Q: What does hybrid DFT (HSE06) give for orthorhombic ZnLiRbS2 (F222)?
A: The computed band gap Eg is 3.66 eV.

Task: estimate the DFT (r2SCAN) result for a hexagonal In3Rh2La3(10-10) slab (P-62m) (slab thickness = 13.2 Å).
Answer: workfunction 2.52 eV

Task: estimate the hybrid DFT (HSE06) result for a hexagonal Ag3Au2Y3(10-10) slab (P-62m) (slab thickness = 19.1 Å).
Answer: density of states within about 0.2 eV of the Fermi energy 0.507 states/eV per atom

Task: estimate the DFT (r2SCAN) result for a tetragonal InAu5Y4(110) slab (P4/mmm) (slab thickness = 10.0 Å).
Answer: density of states within about 0.2 eV of the Fermi energy 0.685 states/eV per atom

Q: What does DFT (PBEsol) give for tetragonal Cu2Pt9Ta (P4/mmm)?
A: The density of states within about 0.4 eV of the Fermi energy is 0.865 states/eV per atom.

Task: estimate the DFT-LDA result for monoclinic Sc10Sb5As3Se2 (Pm) (remark: doubtful: it includes the strain energy of another functional's geometry).
Answer: formation energy from the elements -1.30 eV per atom

Task: estimate the DFT (PBEsol) result for monoclinic Pb3GeO8 (P2).
Answer: incompressibility 141 GPa

Q: What does DFT (PBEsol) give for cubic Sc4As3Se (Pm-3m)?
A: The density of states within about 0.4 eV of the Fermi energy is 0.257 states/eV per atom, the G_Hill is 60.13 GPa, the Young's modulus E in the Hill approximation is 148.7 GPa, the elastic constant C11 is 216.5 GPa, the elastic constant C12 is 32.79 GPa and the elastic constant C44 is 44.99 GPa.

Task: estimate the DFT (r2SCAN) result for Co_{Ni} in cubic InNi4Zr (F-43m) (substituted fraction x = 1/16).
Answer: density of states within about 0.4 eV of the Fermi energy 0.819 states/eV per atom

Task: estimate the PET-OMAD-S (machine-learned potential) result for ZrPd2Si2 (Cmc21).
Answer: G_Hill 58.09 GPa, Young's modulus E in the Hill approximation 155.9 GPa, ν_VRH 0.342, longitudinal acoustic velocity (polycrystalline average) 5.607 km s⁻¹, isotropic aggregate VS 2.749 km s⁻¹ and Debye temperature (elastic) 368.1 K

Task: estimate the MACE-MPA-0 (machine-learned potential) result for tetragonal Al2CuAgTe4 (I-42m).
Answer: volume 29.9 Å³ per atom

Task: estimate the DFT (r2SCAN) result for cubic NpY3H8 (Pm-3m) (remark: not the ground state; doubtful: the cells may be in different spin or electronic states, so their differences needn't come from the stated change).
Answer: volume 11.8 Å³ per atom

Task: estimate the hybrid DFT (HSE06) result for neutral Pd_{Y} in cubic GaPdY2 (Fm-3m) (32-atom host supercell, chemical potentials taken from the elemental phases) (remark: doubtful: it includes the strain energy of another functional's geometry).
Answer: ΔEf 0.84 eV

Q: What does DFT (r2SCAN) give for monoclinic PdTi8Si2Sb4 (C2)?
A: The a-axis length is 11.45 Å, the unit cell dimension b is 10.31 Å and the c-axis lattice parameter is 4.992 Å.

Q: What does MACE-MPA-0+D3(BJ) (machine-learned potential) give for a sheet of Li2ThBr6 (P-31m) (1 layer)?
A: The cleavage energy Ecl is 0.20 J m-2.

Task: estimate the DFT (r2SCAN) result for orthorhombic ordered Pt2ZnIn0.5Ga0.5 (Amm2).
Answer: volume 15.2 Å³ per atom

Task: estimate the vdW-DF2 result for La8Al2Sb2SeS3 (C2/m) (remark: doubtful: it includes the strain energy of another functional's geometry).
Answer: formation energy from the elements -1.45 eV per atom

Task: estimate the DFT (PBEsol) result for a bcc strontium(111) slab (slab thickness = 5.4 Å).
Answer: density of states within about 0.2 eV of the Fermi energy 1.509 states/eV per atom

Task: estimate the HSE12s result for a cubic CuPdIrTi(110) slab (F-43m) (slab thickness = 6.4 Å).
Answer: workfunction 4.50 eV

Q: What does DFT (r2SCAN) give for Li2CuSn2 (I41/amd)?
A: The a-axis length is 4.421 Å, the c-axis lattice parameter is 19.27 Å, the density is 5.551 g/cm³, the ⟨dNN⟩ is 2.635 Å and the shortest interatomic distance is 2.624 Å.
In the lab, it shows a = 4.426, c = 19.409 Å (single crystal, single-crystal X-ray diffraction).

Task: estimate the DFT (r2SCAN) result for the (001) surface of Ti2Rh3 (I4/mmm) (7.5 Å film).
Answer: surface energy γ 1.78 J m-2

Q: What does BLYP give for Ti substituting for Ag in L12 Pt3Ag (Pm-3m) (1 in 8) (remark: doubtful: it includes the strain energy of another functional's geometry)?
A: The substitution energy is -3.75 eV.

Q: What does r²SCAN+D3(BJ) give for neutral V_{W} in cubic AlWNb6 (Pm-3) (32-site supercell)?
A: The density of states within about 0.4 eV of the Fermi energy is 0.891 states/eV per atom.

Task: estimate the r²SCAN+SOC result for a tetragonal SnTaTi(001) slab (I4/mmm) (slab thickness = 7.3 Å) (remark: doubtful: it includes the strain energy of another functional's geometry).
Answer: surface energy γ 0.91 J m-2

Q: What does DFT (PBEsol) give for P_{O} (site 2 of 3) in tetragonal strontium orthostannate (P42/ncm) (substituted fraction x = 1/16)?
A: The substitution energy is 6.82 eV.

Task: estimate the HISS result for monoclinic Sn3Si8C3 (Cm).
Answer: density of states within about 0.4 eV of the Fermi energy 0.127 states/eV per atom

Task: estimate the DFT (PBEsol) result for Mo_{S} in rhombohedral gallium(II) sulfide (R-3m) (substituted fraction x = 1/14).
Answer: total spin magnetic moment of the cell 2 μB and largest local magnetic moment (spin contribution) 2.263 μB

Task: estimate the optB86b-vdW result for a tetragonal W6Ta(101) slab (I4/mmm) (slab thickness = 9.4 Å).
Answer: density of states within about 0.2 eV of the Fermi energy 0.895 states/eV per atom

Q: What does DFT (PBEsol) give for tetragonal Nb2Ti3C2N3 (I4/mmm)?
A: The computed band gap Eg is 0.00 eV.

Q: What does DFT (r2SCAN) give for Sb_{Pb} (site 4 of 4) in monoclinic Pb4MgS2Se3 (Cm) (substituted fraction x = 1/12)?
A: The computed largest eigenvalue gap in the neighborhood of the Fermi level is 0.229 eV and the computed energy gap between occupied and unoccupied states is 0.000 eV.

Task: estimate the OFR2 result for antifluorite magnesium germanide (Fm-3m).
Answer: volume 21.0 Å³ per atom

Task: estimate the DFT (r2SCAN) result for neutral V_{Si} in tetragonal YRS (I4/mmm) (25-site supercell).
Answer: average outward breathing displacement of the defect's nearest neighbours 0.024 Å and largest displacement magnitude among host-lattice atoms 0.072 Å